DFT results

| Formula | Space group | Case | measured | Method | Remark | Result |
|---|---|---|---|---|---|---|
| ZnHfS₃ | R3̄c, #167 | - | - | DFT-LDA | - | direction-averaged hole mass mh (harmonic mean) 0.321 mₑ; G_Hill 36.55 GPa; Hill Young's modulus EH 98.56 GPa; highest phonon frequency at q = 0 for the cell used in the calculation 416.1 1/cm; ν_VRH 0.348; isotropic aggregate VP 5.227 km/s |
| LiRhPdZn | F4̄3m, #216 | - | - | HSE | - | theoretical band gap 0.00 eV |
| NaO3At | R3c | - | - | TASK | - | CBM effective mass 0.37 mₑ |
| Cs₂KInBr₄ | P2/m, #10 | 6 GPa | - | r²SCAN | without LO-TO splitting | highest-frequency Γ mode without LO–TO splitting 188 1/cm |
| YLuPSbO₈ | I4̄m2, #119 | - | - | GGA-PBEsol | - | CBM effective mass 0.58 mₑ |
| HgZn₃S₃Te | R3m, #160 | uniaxial strain ∥ [11̄00]: -1.6% | - | GGA-PBEsol | doubtful: the cells may differ in a second way, such as a distortion that only some of them made, so their differences needn't come from the stated change | ΔE vs. the undeformed cell -0.544 meV atom⁻¹; uniaxial stress (+ tensile, − compressive) -0.208 GPa |
| Y₂SnN | R3̄m, #166 | - | - | BEEF-vdW | - | theoretical band gap 0.00 eV |
| Cs2AuI | Fm-3m | - | - | HSE | - | a-axis length 9.051 angstrom; ρ_calc 5.282 g cm⁻³; avg. NN distance rNN 3.919 angstrom |
| Ti5Al | Cmmm | - | - | HSE | - | atomic volume 16.8 Å³ per atom |
| Mo₃TiC₄ | Cmmm, #65 | - | - | r²SCAN | - | density of states within about 0.2 eV of the Fermi energy 0.494 states/eV per atom |
| PtAg3 | Pm-3m | - | - | OFR2 | - | atomic volume 16.2 Å³ per atom |
| BaMg₆Al₂ | P4/mmm, #123 | - | - | r²SCAN | - | atomic volume 25.2 Å³ per atom |
| Cs2PbF6 | P-3m1 | - | - | HSE | - | theoretical band gap 5.89 eV |
| AgC₂N₃ | Pnma, #62 | biaxially strained by +2% in the (001) plane | - | GGA-PBEsol | - | ΔE vs. the undeformed cell 0.410 meV atom⁻¹; ⟨σ∥⟩ (tension positive) 0.218 GPa |
| Pb₂AlTaO₆ | Fm3̄m, #225 | - | - | r²SCAN | - | direction-averaged hole mass mh (harmonic mean) 0.464 mₑ; highest phonon frequency at q = 0 for the cell used in the calculation 835.7 1/cm |
| H | I4/mmm, #139 | 2 GPa | H2 (P63/mmc) at ambient pressure: highest zone-centre phonon 4150 cm⁻¹ (coherent Raman spectroscopy of the Q1(0) vibron) | rVV10 | without LO-TO splitting | highest-frequency Γ mode without LO–TO splitting 4395 1/cm |
| Ta₂TiNb₃ | R3̄m, #166 | in the unit cell of Ta₂Nb₃V | - | GGA-PBEsol | - | density of states within about 0.2 eV of the Fermi energy 1.181 states/eV per atom |
| Ga₃NAs₂ | P3m1, #156 | biaxially strained by -1.2% in the (101̄0) plane | - | HSE | - | density of states within about 0.2 eV of the Fermi energy 0.050 states/eV per atom; ΔE vs. the undeformed cell 2.249 meV atom⁻¹; ⟨σ∥⟩ (tension positive) -1.542 GPa |
| MoWGe₂Si₂ | C2/m, #12 | - | - | r²SCAN | - | density of states within about 0.2 eV of the Fermi energy 0.105 states/eV per atom; direction-averaged Drude plasma frequency 2.422 eV; (ρλ)_avg over directions 53.81 10⁻¹⁶ Ω m² |
| LiCa2AgBr6 | R3 | on the lattice of LiCa2AgCl6 | - | HSE | - | theoretical smallest valence-to-conduction band gap at the same k-point 5.015 eV |
| La₄Se₃SAt₄ | Cm, #8 | - | - | PET-MAD-S 1.6+D3(BJ) (machine-learned potential) | - | E_form -2.06 eV per atom |
| CuPt₃ | Pmmm, #47 | - | - | r²SCAN | - | incompressibility 242 GPa |
| Hf₃Te₅Se | R3, #146 | - | - | rVV10 | - | incompressibility 29 GPa |
| NaAg₂InCl₆ | R3, #146 | - | - | GGA-PBEsol | - | C33 39.75 GPa; C44 7.70 GPa; ν_VRH 0.394; isotropic aggregate VP 3.348 km/s; transverse wave speed cT in a polycrystalline solid 1.402 km/s; Debye temperature from elastic constants 164.4 K |
| InPCl₆ | P312, #149 | - | - | HSE06+D3 | - | atomic volume 26.3 Å³ per atom |
| Ag₃Sn | I4/mmm, #139 | - | Ag3Sn (Cu3Ti type (oP8), Pmmn): resistivity 12.5 μΩ cm | r²SCAN | - | electron-phonon resistivity at 300 K 10.1 uOhm cm |
| Mg2Al3GaO8 | R-3m | - | - | MACE-MPA-0+D3(BJ) (machine-learned potential) | - | E_form -3.00 eV per atom |
| Y₂In₂AlN₅ | R3̄m, #166 | - | - | DFT-LDA | doubtful: it includes the strain energy of another functional's geometry | E_form -1.09 eV per atom |
| InGa₅P₃Sb₃ | P3m1, #156 | biaxially strained by -3% in the (112̄0) plane | - | GGA-PBEsol | - | atomic volume 24.2 Å³ per atom |
| NaBiHf₂O₆ | Imm2, #44 | - | - | GGA-PBEsol | - | direction-averaged hole mass mh (harmonic mean) 1.645 mₑ |
| Sr₅CaGe₂O₂ | I4/mmm, #139 | - | - | r2SCANh | doubtful: the cell and its end members may not have kept one structure | mixing energy relative to Ca₃GeO and Sr₃GeO in the Pm3̄m structure 12.72 meV atom⁻¹ |
| Ca₂SeF₂ | P3̄m1, #164 | - | - | DFT-LDA | - | atomic volume 17.5 Å³ per atom |